First-principles data

Crystal; Space group; System; Method; Remark; Result; expt.
orthorhombic W3Mo6MnCr2; Imm2; -; HSE06; -; "density of states within about 0.4 eV of the Fermi level 0.407 states/eV per atom; energy of mixing from WMo2Cr and WMo2Mn in the F-43m structure -8.442 meV/atom"; -
rhombohedral ScCd2BiO6; R3; on the lattice of ScZn2BiO6; r2SCAN+D3(BJ)-ATM; -; "lowest optical phonon at the zone centre (negative if imaginary) 100.7 cm⁻¹; mean electronic relative permittivity 4.686; long-wavelength refractive index (mean over directions) 2.165; birefringence (extraordinary less ordinary index) -0.029"; -
kesterite Cu2ZnGeSe4; -; -; r²SCAN; -; mean electron mass 0.06 electron masses; -
tetragonal CdPbAs2; P-4m2; -; TASK; -; density of states within about 0.2 eV of the Fermi level 0.086 states/eV per atom; -
hcp Cd; -; at 3 GPa; PBEsol; without LO-TO splitting; top optical phonon 111 cm⁻¹; -
orthorhombic GeSi3; Cmcm; -; PBEsol; -; "transverse speed of sound in a polycrystal 4.338 km/s; elastic Debye temperature 521.1 K"; -
monoclinic AgCdCl3; C2/m; -; PET-OMAD-S (machine-learned potential); -; bulk modulus 25 GPa; -
Hg3ZnS3Te; Pm; on the lattice of Cd3ZnS3Te; SevenNet-0 (machine-learned potential); -; lowest optical phonon at the zone centre (negative if imaginary) 23.66 cm⁻¹; -
hexagonal LiSrP; P-6m2; +2.4% biaxial strain in the (11-20) plane, other dimensions held; PBEsol; -; lowest optical phonon at the zone centre (negative if imaginary) 106.6 cm⁻¹; -
monoclinic ScVO4; P2/c; -; PBEsol; -; volume 10.1 Å³ per atom; ScVO4 (I41/amd): volume 11.79 Å³/atom (296 K, diffraction)
tetragonal SnGeAs2; I-42d; -; PBEsol; -; energy of formation 0.14 eV per atom; -
tetragonal InO; I4/mmm; +1% biaxial strain in the (001) plane; r²SCAN; -; calculated band gap 0.90 eV; -